First-principles data

compound & symmetry & case & experiment & functional & remark & result \\
\hline
cinnabar (HgS) & P3221 & - & a = 4.146, c = 9.497 Å (cinnabar), density 8.17 g/cm³ (red, hexagonal, 298 K) & r2SCAN+D3(BJ) & - & c lattice constant 9.555 Å; D_calc 7.998 g cm⁻³; avg. NN distance r_NN 2.388 Å; d_min(Hg–any atom) 2.388 Å \\
TaAs & I41md & +2% uniaxial deformation along [100] & unstrained TaAs (I41md): a = 3.436, c = 11.644 Å & DFT-r2SCAN & - & c lattice constant 11.67 Å; D_calc 12.17 g cm⁻³; avg. NN distance r_NN 2.613 Å; shortest As–X distance (X in the first shell) 2.605 Å; longest As–X distance (X = first-shell neighbor) 2.629 Å; mean transverse normal strain -0.714 % \\
HfH2Se2 & C2/m & - & - & r2SCAN+D3(BJ) & doubtful & c lattice constant 8.637 Å \\
chalcopyrite MgGeAs2 & - & biaxially strained by +2.4% in the (100) plane & - & DFT-HSE06 & - & c lattice constant 11.37 Å; D_calc 4.069 g cm⁻³; avg. NN distance r_NN 2.496 Å; shortest Mg–X distance (X in the first shell) 2.629 Å; longest Mg–X distance (X = first-shell neighbor) 2.636 Å; lattice strain perpendicular to the (100) planes -2.444 % \\
Ga2Te5 & I4/m & +1% uniaxial strain along [100] & unstrained Ga2Te5 (tetragonal, I4/m): a = 7.913, c = 6.848 Å, density 5.85 g/cm³ (single crystal, directly measured density) & DFT-HSE06 & - & c lattice constant 6.907 Å; D_calc 5.616 g cm⁻³; avg. NN distance r_NN 2.700 Å; shortest Te–X distance (X in the first shell) 2.647 Å; longest Te–X distance (X = first-shell neighbor) 3.018 Å \\
SiH4 & C2/c & at 8 GPa & - & HSE06+D3 & doubtful: two programs disagree under rev-vdW-DF2 & c lattice constant 6.879 Å; ΔV/V -42.23 % \\
NiCuAl4 & P3m1 & biaxially strained by -2% in the (10-10) plane & - & DFT-r2SCAN & - & c lattice constant 12.16 Å; D_calc 4.723 g cm⁻³; avg. NN distance r_NN 2.512 Å; shortest Ni–X distance (X in the first shell) 2.424 Å; longest Ni–X distance (X = first-shell neighbor) 2.799 Å; lattice strain perpendicular to the (10-10) planes 1.825 % \\
La3Mg4Lu & P4/mmm & - & - & DFT-PBEsol & doubtful: the k-mesh, or the interpolation on it, may be too coarse & c lattice constant 15.53 Å \\
RhPdNi2Ge2 & P4mm & +0.75% uniaxial deformation along [100] & - & DFT-r2SCAN & - & c lattice constant 6.232 Å; D_calc 9.892 g cm⁻³; avg. NN distance r_NN 2.388 Å; shortest Ge–X distance (X in the first shell) 2.361 Å; longest Ge–X distance (X = first-shell neighbor) 2.611 Å; mean transverse normal strain -0.291 % \\
Ba2IrO4 & I4/mmm & biaxially strained by -0.8% in the (100) plane & unstrained Ba2IrO4 (K2NiF4-type layered perovskite, tetragonal, I4/mmm): a = 4.03, c = 13.333 Å & DFT-r2SCAN & - & c lattice constant 13.25 Å; D_calc 8.289 g cm⁻³; avg. NN distance r_NN 2.199 Å; shortest Ir–X distance (X in the first shell) 1.989 Å; longest Ir–X distance (X = first-shell neighbor) 2.054 Å; lattice strain perpendicular to the (100) planes 0.649 % \\
YbNi2As2 & I4/mmm & - & - & DFT-r2SCAN & doubtful & c lattice constant 9.904 Å \\
GeS2 & I-42d & +2% biaxial strain in the (100) plane & unstrained GeS2 (II, I-42d): a = 5.48, c = 9.14 Å; unstrained GeS2 (orthorhombic, Fdd2): density 3.01 g/cm³ & DFT-HSE06 & - & c lattice constant 9.193 Å; D_calc 2.977 g cm⁻³; avg. NN distance r_NN 2.231 Å; shortest Ge–X distance (X in the first shell) 2.229 Å; longest Ge–X distance (X = first-shell neighbor) 2.235 Å \\